CrSi2 [Fddd] by r2SCAN (remark: without LO-TO splitting) -> top optical phonon 512 cm⁻¹ [expt.: CrSi2 (P6222): highest zone-centre phonon 456 cm⁻¹ (the highest Raman-active mode, at 295 K, by Raman spectroscopy, on a single crystal)]
HfPd5Zn [P4/mmm] by PET-OMat-S (machine-learned potential) (remark: without LO-TO splitting) -> top optical phonon 226 cm⁻¹